DFT results

| Compound | Space group | System | Method | Remark | Volume [Å³ per atom] | expt. |
|---|---|---|---|---|---|---|
| 10H-ZnS | P63mc | -1.5% biaxial strain in the (10-10) plane | Stillinger-Weber (force field) | - | 20 | unstrained ZnS (10-layer polytype, P63mc): volume 19.76 Å³/atom (diffraction) |
| Sn | I4/mmm | - | DFT-PBEsol | - | 37 | Sn (I41/amd): volume 27.06 Å³/atom (298 K, diffraction) |
| Hf2SnGeO8 | Cmmm | - | DFT-PBEsol | - | 12 | - |
| CuGaO2 | Cmc21 | -0.75% biaxial strain in the (001) plane | rev-vdW-DF2 | - | 12 | unstrained CuGaO2 (R-3m): volume 11.32 Å³/atom (diffraction) |
| K2Ge2Se5 | P21/m | - | DFT-PBE | - | 35 | volume 32.08 Å³/atom (diffraction) |
| Li2ClF | P4/mmm | +3% uniaxial strain along [100] | DFT-PBE | - | 13 | - |
| Li8HfO6 | R-3 | at 2.5 GPa | DFT-PBEsol | - | 9 | - |
| Co2AgAl2 | I4/mmm | - | SevenNet-l3i5 (machine-learned potential) | doubtful: it relaxed to a cell whose proportions differ from the given one's by over 8% | 14 | - |
| AuCu3O2 | R-3m | - | DFT-PBE | - | 15 | - |
| Sr2NbZrS2O4 | I4/m | - | MACE-MPA-0 (machine-learned potential) | - | 17 | - |
| Ta2ZrN3 | P-6m2 | - | DFT-PBE | - | 11 | - |
| GeSi7 | Pm | - | PET-MAD-S 1.6 (machine-learned potential) | - | 20 | - |
| Ba2TiSnO6 | P4/mmm | -2% biaxial strain in the (110) plane | rigid-ion Morse (force field) | - | 13 | - |
| PtPdSi2 | Pmc21 | -1% uniaxial strain along [001] | DFT-PBEsol | - | 15 | - |
| Cu4In3Sn | Pmm2 | +2% uniaxial strain along [100] | DFT-PBEsol | - | 18 | - |
| In2GaAlO6 | R3 | at 2 GPa | PBE+D3 | - | 11 | - |